First-principles data

Crystal  Symmetry  Functional  Remark  Result  observed
Ba2AlTaO6  Fm-3m, #225  GGA-PBEsol  -  mean electronic relative permittivity 4.712; long-wavelength refractive index (mean over directions) 2.171; birefringence (extraordinary less ordinary index) 0.000  -
Mg2CdZnO4  Pm, #6  GGA-PBEsol  doubtful  mean electronic relative permittivity 4.262; long-wavelength refractive index (mean over directions) 2.064  -
GaAlN2  Pmn21, #31  GGA-PBE  -  mean electronic relative permittivity 5.077; long-wavelength refractive index (mean over directions) 2.253  Al0.5Ga0.5N (alloy, P63mc): electronic permittivity 4.4 (film, in the basal plane, infrared ellipsometry)
NaSbO2  C2/c, #15  GGA-PBEsol  doubtful  mean electronic relative permittivity 4.700; long-wavelength refractive index (mean over directions) 2.168  -
HfZrSnGeO8  Pm  GGA-PBEsol  -  mean electronic relative permittivity 4.767; long-wavelength refractive index (mean over directions) 2.183  -
AcOBr  P4/nmm, #129  GGA-PBEsol  -  mean electronic relative permittivity 4.564; long-wavelength refractive index (mean over directions) 2.136; birefringence (extraordinary less ordinary index) -0.029  -
zinc-blende AlAs  F-43m, #216  PBE+D3(BJ)  -  mean electronic relative permittivity 9.470; long-wavelength refractive index (mean over directions) 3.077; birefringence (extraordinary less ordinary index) 0.000  electronic permittivity 8.16 (sphalerite, extrapolated to high frequency), refractive index 3.178 (zincblende, at 573 nm)
Cs3Bi2Br9  P-3m1  GGA-PBEsol  -  mean electronic relative permittivity 4.203; long-wavelength refractive index (mean over directions) 2.050; birefringence (extraordinary less ordinary index) -0.002  -
ScInN2  R3m  GGA-PBEsol  -  mean electronic relative permittivity 7.093; long-wavelength refractive index (mean over directions) 2.663  -
Al2AsP  P-4m2, #115  GGA-PBEsol  doubtful  mean electronic relative permittivity 8.934; long-wavelength refractive index (mean over directions) 2.989  -
AlGaI6O18  P3, #143  GGA-PBEsol  -  mean electronic relative permittivity 4.512; long-wavelength refractive index (mean over directions) 2.124; birefringence (extraordinary less ordinary index) -0.082  -
LuGaO3  R3c, #161  GGA-PBE  -  mean electronic relative permittivity 4.496; long-wavelength refractive index (mean over directions) 2.120; birefringence (extraordinary less ordinary index) -0.039  -